Calculations on Cu₂FeGeS₄ in Fmm2, #42 (strained +4.5% in shear between [010] and [001]) with mBJ yield a magnetic moment per atom of 0.00 Bohr magnetons per atom.

Calculations on HfVCSi in R3m, #160 with DFT-PBE yield a magnetic moment per atom of 0.11 Bohr magnetons per atom.

Calculations on Fe₂CoPd in I4/mmm, #139 with DFT-PBE yield a magnetic moment per atom of 1.85 Bohr magnetons per atom.

Calculations on GaVS₂Se₂ in P2/m, #10 with r2SCAN+rVV10 yield a magnetic moment per atom of 0.10 Bohr magnetons per atom.

Calculations on VO₂ in Pnma, #62 with PBEsol+U yield a magnetic moment per atom of 0.33 Bohr magnetons per atom.

With HSEsol, we obtain for CsCrP₂Se₇ in C2, #5 a magnetic moment per atom of 0.27 Bohr magnetons per atom.

Calculations on MoVS₂Se₂ in P6̄m2, #187 with r2SCAN+rVV10 yield a magnetic moment per atom of 0.15 Bohr magnetons per atom.

Calculations on MnS in R-3m with WC yield a magnetic moment per atom of 0.00 Bohr magnetons per atom.

With DFT-PBE, we obtain for CaFeO2 in P4/mmm a magnetic moment per atom of 0.76 Bohr magnetons per atom.

Calculations on V₂Al₃C₄ in P6₃/mmc, #194 with DFT-PBE yield a magnetic moment per atom of 0.00 Bohr magnetons per atom.

With DFT-PBEsol, we obtain for Fe₂Pt₃Ni in P2/m, #10 a magnetic moment per atom of 1.30 Bohr magnetons per atom.

Calculations on Co₃NiV₈ in Pm3̄m, #221 with DFT-PBEsol (remark: doubtful) yield a magnetic moment per atom of 0.11 Bohr magnetons per atom.

Calculations on PbFe₂SnO₆ in P4/mmm, #123 with DFT-PBEsol yield a magnetic moment per atom of 0.65 Bohr magnetons per atom.

With DFT-PBEsol, we obtain for Bi₂FeAlO₆ in Fm3̄m, #225 (remark: doubtful) a magnetic moment per atom of 0.10 Bohr magnetons per atom.

Calculations on LiMnAs in P4/nmm (-0.5% biaxial strain in the (001) plane) with DFT-PBE yield a magnetic moment per atom of 0.00 Bohr magnetons per atom.

With DFT (LDA), we obtain for Sr₂ZrRuO₆ in I4/m, #87 (under biaxial strain of +1% in the (001) plane) a magnetic moment per atom of 0.20 Bohr magnetons per atom.

With DFT-PBEsol, we obtain for ReSTe in P6̄m2, #187 a magnetic moment per atom of 0.07 Bohr magnetons per atom.

Calculations on CsCoHfF7 in Cmcm with PBE+U yield a magnetic moment per atom of 0.30 Bohr magnetons per atom.

With DFT (LDA), we obtain for AlB2-type HoB₂ (under biaxial strain of -2% in the (0001) plane) a magnetic moment per atom of 1.39 Bohr magnetons per atom. Experimentally, unstrained HoB2 (P6/mmm) has a saturation moment per atom of 3.003 μB (single crystal, 2 K, SQUID magnetization at 5 T along the easy axis).

With DFT-PBE, we obtain for NdS in Fm-3m a magnetic moment per atom of 1.82 Bohr magnetons per atom.

With DFT-PBE, we obtain for Sr₂RuNbO₆ in C2/m, #12 (uniaxial strain ∥ [010]: -2%) a magnetic moment per atom of 0.10 Bohr magnetons per atom.

With DFT-r2SCAN, we obtain for Ba2NiSe3O9 in P-1 a magnetic moment per atom of 0.13 Bohr magnetons per atom.

Calculations on CrS₂ in Fd3̄m, #227 (initial symmetry R3̄m) with DFT-PBEsol yield a magnetic moment per atom of 0.68 Bohr magnetons per atom.

Calculations on MgNiO₂ in C2/m, #12 (under biaxial strain of +1.5% in the (001) plane) with r2SCAN+rVV10 yield a magnetic moment per atom of 0.50 Bohr magnetons per atom.

Calculations on FeAg₃InAl₅ in P3m1, #156 with DFT-PBE yield a magnetic moment per atom of 0.00 Bohr magnetons per atom.

Calculations on PdNi2 in Immm with DFT-PBE yield a magnetic moment per atom of 0.56 Bohr magnetons per atom.

With PBE+U, we obtain for CuMnAlF₆ in P3̄1c, #163 a magnetic moment per atom of 0.56 Bohr magnetons per atom.

With DFT (LDA), we obtain for bcc Fe a magnetic moment per atom of 2.03 Bohr magnetons per atom. Experiment gives Fe (Im-3m) a saturation moment per atom of 2.2 μB (bcc, 0 K).

Calculations on VWS2Se2 in P-6m2 (on the lattice of TaWS2Se2) with PBE+D3(BJ) yield a magnetic moment per atom of 0.13 Bohr magnetons per atom.

Calculations on Ba₃MgCrO₆ in C2/c, #15 with PBE+U yield a magnetic moment per atom of 0.18 Bohr magnetons per atom.

Calculations on rhodochrosite (MnCO3) in R-3c with DFT-r2SCAN (remark: not the ground state) yield a magnetic moment per atom of 1.00 Bohr magnetons per atom.

With LAK, we obtain for V4CrN5 in I4/m (on the lattice of Ti4CrN5) a magnetic moment per atom of 0.89 Bohr magnetons per atom.